Computed values

Calculations on N substituting for O (site 2 of 2) in LaSi2TaO8 [I-4] (1 in 32) with vdW-DF-C09 (remark: doubtful: the cells may differ in a second way, such as a distortion that only some of them made, so their differences needn't come from the stated change) yield a computed widest band gap in the vicinity of the Fermi level of 1.720 eV and a computed highest occupied to lowest unoccupied eigenvalue gap of 0.910 eV.
Calculations on Hf2S3Se [P3m1] with rVV10 yield a computed widest band gap in the vicinity of the Fermi level of 0.594 eV and a computed highest occupied to lowest unoccupied eigenvalue gap of 0.594 eV.
Calculations on a Zr-on-Hf substitution in HfI4 [P2/c] (Zr doping level: 12.5%) with HSE06+D3 yield a computed widest band gap in the vicinity of the Fermi level of 2.973 eV and a computed highest occupied to lowest unoccupied eigenvalue gap of 2.973 eV.
Calculations on a S-on-O substitution (site 3 of 4) in LiYW2O8 [P2/c] (S doping level: 6.25%) with optB88-vdW yield a computed widest band gap in the vicinity of the Fermi level of 2.317 eV and a computed highest occupied to lowest unoccupied eigenvalue gap of 2.317 eV.
Calculations on a neutral Al vacancy (site 1 of 2) in ScAl5N6 [P31m] (36-atom cell) with DFT-HSE06 yield a computed widest band gap in the vicinity of the Fermi level of 2.549 eV, a computed highest occupied to lowest unoccupied eigenvalue gap of 1.450 eV, a net magnetic moment of the simulation cell (spin only) of 3 Bohr magnetons and a largest atomic spin magnetic moment of 0.650 Bohr magnetons.
Calculations on a Bi-on-Sn substitution in Cd2HfSnO6 [R3] (1-in-4 replacement) with DFT-HSE06 (remark: doubtful: a hybrid seldom loses a moment, so this one has probably kept a false state from its start) yield a computed widest band gap in the vicinity of the Fermi level of 1.697 eV, a computed highest occupied to lowest unoccupied eigenvalue gap of 0.000 eV, a net magnetic moment of the simulation cell (spin only) of 0.000 Bohr magnetons and a largest atomic spin magnetic moment of 0.000 Bohr magnetons.
Calculations on a Na-on-Ge substitution (site 1 of 3) in triclinic CaGe2O5 (1-in-8 replacement) with DFT-HSE06 yield a computed widest band gap in the vicinity of the Fermi level of 2.403 eV, a computed highest occupied to lowest unoccupied eigenvalue gap of 2.403 eV and a net magnetic moment of the simulation cell (spin only) of 3 Bohr magnetons.
With DFT-HSE06, we obtain for a neutral Cs antisite on the Rb site in CsRbCd2P2 [P-3m1] (calculated in a cell of 24 atoms) a computed widest band gap in the vicinity of the Fermi level of 1.027 eV and a computed highest occupied to lowest unoccupied eigenvalue gap of 1.027 eV.
Calculations on Zn substituting for Ga in InGaWO6 [P-421m] (1 in 4) with DD-r2SCANH (remark: doubtful: the moment doesn't fit the electron count, so bands are partly filled on this k-mesh) yield a computed widest band gap in the vicinity of the Fermi level of 2.856 eV, a computed highest occupied to lowest unoccupied eigenvalue gap of 0.000 eV, a net magnetic moment of the simulation cell (spin only) of 0.750 Bohr magnetons and a largest atomic spin magnetic moment of 0.092 Bohr magnetons.
With HSE06+SOC, we obtain for I substituting for Se in wurtzite MgSe [P63mc] (1 in 36) a computed widest band gap in the vicinity of the Fermi level of 3.284 eV. When undoped MgSe (zincblende, F-43m) is measured, the band gap is 4.0 eV.
Calculations on LiAlSe2 [I-42d] with ωB97X yield a computed widest band gap in the vicinity of the Fermi level of 8.410 eV and a computed highest occupied to lowest unoccupied eigenvalue gap of 8.410 eV. Measurements on LiAlSe2 (Pna21) find a band gap of 3.6 eV (powder, optical band gap).
Calculations on Ag substituting for Ge in beta-Ge3N4 [P63/m] (5.56% Ag) with DD-RSH-CAM (remark: doubtful) yield a computed widest band gap in the vicinity of the Fermi level of 1.722 eV.
With r2SCAN+D3(BJ)-ATM, we obtain for ScCu4In3O8 [P2/m] a computed widest band gap in the vicinity of the Fermi level of 0.958 eV and a computed highest occupied to lowest unoccupied eigenvalue gap of 0.958 eV.
Calculations on a neutral Mn vacancy in Rb3MnH5 [I4/mcm] (36-atom cell) with DD-RSH-CAM (remark: not the ground state; doubtful: the cell, or its vacuum, may be too small for this result) yield a computed widest band gap in the vicinity of the Fermi level of 4.319 eV and a computed highest occupied to lowest unoccupied eigenvalue gap of 4.319 eV.
With BEEF-vdW, we obtain for a neutral Se antisite on the W site (next to 2 S and 4 Se) in W3MoS3Se5 [Pm] (calculated in a cell of 24 atoms) a computed widest band gap in the vicinity of the Fermi level of 0.411 eV and a computed highest occupied to lowest unoccupied eigenvalue gap of 0.000 eV.
Calculations on a F-on-O substitution (site 2 of 3) in GeS2O8 [C2/m] (1-in-24 replacement) with r2SCANh yield a computed widest band gap in the vicinity of the Fermi level of 2.149 eV, a computed highest occupied to lowest unoccupied eigenvalue gap of 1.797 eV, a net magnetic moment of the simulation cell (spin only) of 1 Bohr magnetons and a largest atomic spin magnetic moment of 0.280 Bohr magnetons.
Calculations on Bi2FeAlO6 [R-3] with TASK (remark: not the ground state) yield a computed widest band gap in the vicinity of the Fermi level of 1.966 eV and a computed highest occupied to lowest unoccupied eigenvalue gap of 1.966 eV.
With B3LYP+SOC, we obtain for a Tl-on-Al substitution (site 1 of 5) in InGa2Al5As8 [Cm] (1-in-10 replacement) a computed widest band gap in the vicinity of the Fermi level of 1.738 eV and a computed highest occupied to lowest unoccupied eigenvalue gap of 1.738 eV.
With DFT-HSE06, we obtain for a Ge-on-P substitution in In5NP4 [I-4] (1-in-16 replacement) a computed widest band gap in the vicinity of the Fermi level of 0.544 eV and a computed highest occupied to lowest unoccupied eigenvalue gap of 0.000 eV.
With RS-DDH, we obtain for Ag substituting for Cu in Cu2Ga2STe3 [C2] (1 in 8) a computed widest band gap in the vicinity of the Fermi level of 1.131 eV and a computed highest occupied to lowest unoccupied eigenvalue gap of 1.131 eV.
With r2SCAN+rVV10, we obtain for Pb2Bi2Se5 [P-3m1] a computed widest band gap in the vicinity of the Fermi level of 0.733 eV and a computed highest occupied to lowest unoccupied eigenvalue gap of 0.733 eV.
Calculations on a neutral F interstitial defect in Cd4Hg2S5Te [C222] (calculated in a cell of 24 atoms) with DFT-HSE06 yield a computed widest band gap in the vicinity of the Fermi level of 1.435 eV and a computed highest occupied to lowest unoccupied eigenvalue gap of 0.000 eV.
Calculations on a S-on-Se substitution (4-fold site) in ZrSe2 [Pca21] (1-in-16 replacement) with HSE06@PBE yield a computed widest band gap in the vicinity of the Fermi level of 1.514 eV and a computed highest occupied to lowest unoccupied eigenvalue gap of 1.514 eV. As measured, undoped ZrSe2 (C6 (CdI2 type), P-3m1) has an optical gap of 1.2 eV (298 K).
Calculations on CdCrF6 [R-3] with r2SCAN+rVV10 yield a computed widest band gap in the vicinity of the Fermi level of 1.297 eV and a computed highest occupied to lowest unoccupied eigenvalue gap of 0.671 eV.